Simulation summary

When zinc blende ZnO (under an applied pressure of 15 GPa) is calculated with RPBE, the mean atomic volume is 12 Å³/atom. Experiment gives ZnO (P63mc) at ambient pressure a volume of 11.90 Å³/atom (298 K, diffraction).